crystal, space group, system, method, remark, result, lab value
LuTe, P63/mmc, -, PET-OMat-S (machine-learned potential), -, energy relative to the rocksalt structure -55.41 meV/atom, -
rutile MgF2, P42/mnm, -, r2SCAN, without LO-TO splitting, top optical phonon 518 cm⁻¹, highest zone-centre phonon = 515 cm⁻¹ (polarized Raman scattering at room temperature)
CuYTe2, P3m1, "(10-10) biaxial strain, ε = +2.4%", LDA, -, "energy relative to the unstrained cell 9.542 meV/atom; mean in-plane stress, positive in tension 2.352 GPa", -
1T-IrTe2, -, -, PBE, -, density of states at the Fermi level 0.706 states/eV per atom; mean Fermi velocity 4.946 10⁵ m/s, -